DFT results

Formula, Symmetry, Method, Volume [Å3/atom], observed
BaLaSbO5, Pnma, DFT-r2SCAN, 15, -
VFe, Pm-3m, DFT-r2SCAN, 13, volume 12.32 Å³/atom (diffraction)
YbGeN2, "I-42d, no. 122", r²SCAN+rVV10, 13, -
monoclinic WO2, P21/c, DFT-HSE06, 11, volume 11.09 Å³/atom (diffraction)
GaNi6Mg, "P4/mmm, no. 123", DFT-PBEsol, 11, -
YSr2O3, "Immm, no. 71", DFT-r2SCAN, 18, -
MgBeS2, I-42d, r²SCANh, 18, -
Os3MnLi, "P-3m1, no. 164", DFT-r2SCAN, 14, -
Sr2Ge2Si, P-1, DFT-r2SCAN, 28, -
CuLu3O5, "Pm, no. 6", DFT-r2SCAN, 14, -
Mn2GaAlAs4O16, "C2, no. 5", DFT-HSE06, 15, -
AlFeCu2Te4, "P-4m2, no. 115", r²SCAN+rVV10, 26, -
Si3O4N2H2, "C2/c, no. 15", r²SCAN+rVV10, 11, -
BeCd2HgTe4, "P3, no. 143", r²SCAN+rVV10, 31, -
Al2KSbO6, "P1, no. 1", DFT-r2SCAN, 12, -
CaSn6, R-3m, DFT-r2SCAN, 34, -